Calculated properties

compound  symmetry  lab value  functional  volume per atom [Å³/atom]
Er3Rh2Ge2Si  Cmcm  -  r2SCAN  19.2
Ti2O3  Immm  Ti2O3 (R-3c): volume 10.53 Å³/atom (diffraction)  r2SCAN  10.5